In experiments on ZrN (Fm-3m), the volume is 11.99 Å³/atom (diffraction). When rocksalt ZrN (Fm-3m, No. 225) is calculated with PET-OMAD-S (machine-learned potential), the cell volume per atom is 11.8 A^3/atom.